First-principles data

HfTaC2 (P4/mmm, #123) by AM05 → formation enthalpy -0.88 eV atom⁻¹
RuCo6Ni (Pm) by GGA-PBE (remark: doubtful: it includes the strain energy of another functional's geometry) → formation enthalpy 0.11 eV atom⁻¹
GeSSe (C2/m, #12) by PBE+D3(BJ) → formation enthalpy -0.26 eV atom⁻¹
Hf2P (P-62m, #189) by AM05 (remark: doubtful: it includes the strain energy of another functional's geometry) → formation enthalpy -1.02 eV atom⁻¹
MoWS2Te2, atomically thin sheet by r2SCAN+rVV10 (remark: doubtful: it includes the strain energy of another functional's geometry) → formation enthalpy -0.45 eV atom⁻¹
Pb2HfTiO6 (I4mm, #107) by GGA-PBE → formation enthalpy -2.39 eV atom⁻¹
HgCdSe2 (P63mc, #186) by r²SCAN (remark: doubtful: it includes the strain energy of another functional's geometry) → formation enthalpy -0.51 eV atom⁻¹
MnHgSSe (P3m1, #156) by GGA-PBEsol → formation enthalpy -0.23 eV atom⁻¹
In2GaAlN4 (Pm, #6) by GGA-PBEsol → formation enthalpy -0.52 eV atom⁻¹
PbPtS4 (P-3m1, #164) by PBE+D3(BJ) → formation enthalpy -0.26 eV atom⁻¹
SiGe3S8 (C2, #5) by SevenNet-l3i5 (machine-learned potential) → formation enthalpy -0.35 eV atom⁻¹
Pd2TiNiGe2 (P-6m2, #187) by GGA-PBE (remark: doubtful: it includes the strain energy of another functional's geometry) → formation enthalpy -0.33 eV atom⁻¹
Si3C2Ge (Cm) by r²SCAN (remark: doubtful: it includes the strain energy of another functional's geometry) → formation enthalpy 0.50 eV atom⁻¹
CoGe2NiSi4 (Pm, #6) by MACE-MPA-0 (machine-learned potential) → formation enthalpy -0.10 eV atom⁻¹
PbWS2Te2 (P3m1) by rev-vdW-DF2 → formation enthalpy -0.26 eV atom⁻¹
Re2S3Se (Cm, #8) by PBE+D3(BJ) → formation enthalpy -0.42 eV atom⁻¹
AuCu3In4 (P3m1, #156) by GGA-PBEsol → formation enthalpy 0.13 eV atom⁻¹
TaNbP2 (P3m1, #156) by LDA → formation enthalpy -0.15 eV atom⁻¹
ZrTe2 (P-3m1) by MACE-MPA-0 (machine-learned potential) (remark: doubtful: it includes the strain energy of another functional's geometry) → formation enthalpy -0.88 eV atom⁻¹; vs observed: formation enthalpy -294.1 kJ/mol, or -1.016 eV/atom (powder, 298.15 K, fluorine combustion calorimetry)
SrHg2As2 (P-3m1, #164) by LDA → formation enthalpy -0.54 eV atom⁻¹
GaAl2PAs2 (Cm, #8) by GGA-PBEsol → formation enthalpy -0.43 eV atom⁻¹
YGaP2 (P-4m2, #115) by GGA-PBE → formation enthalpy -0.60 eV atom⁻¹
In6GeSSe4, sheet by SevenNet-0 (machine-learned potential) (remark: doubtful: it includes the strain energy of another functional's geometry) → formation enthalpy -0.33 eV atom⁻¹
tetragonal K2SnCl6 (P4/mnc) by PET-OMAD-S (machine-learned potential) → formation enthalpy -1.51 eV atom⁻¹; vs observed: K2SnCl6 (Fm-3m): formation enthalpy -1518 kJ/mol, or -1.748 eV/atom (single crystal, 298 K)
BaAl2ZrO6 (P4/mmm, #123) by GGA-PBEsol → formation enthalpy -2.98 eV atom⁻¹
Mn2CuZn (P4/mmm, #123) by GGA-PBEsol → formation enthalpy 0.15 eV atom⁻¹
cubic perovskite CsGeI3 by GGA-PBE → formation enthalpy -0.94 eV atom⁻¹
Al3V3As8 (P-6, #174) by MACE-MPA-0 (machine-learned potential) → formation enthalpy 0.03 eV atom⁻¹
In4Al2Sb2PN3 (Pm, #6) by GGA-PBE (remark: doubtful: it includes the strain energy of another functional's geometry) → formation enthalpy -0.15 eV atom⁻¹
Sc2Fe3NiSi4 (Pma2, #28) by GGA-PBE → formation enthalpy -0.71 eV atom⁻¹
InGaS2 (P-6m2, #187) by r²SCAN (remark: doubtful: it includes the strain energy of another functional's geometry) → formation enthalpy -0.73 eV atom⁻¹
WO3 (P4/nmm) by r²SCAN → formation enthalpy -2.30 eV atom⁻¹; vs observed: WO3 (monoclinic, P21/c): formation enthalpy -842.7 kJ/mol, or -2.184 eV/atom (298 K)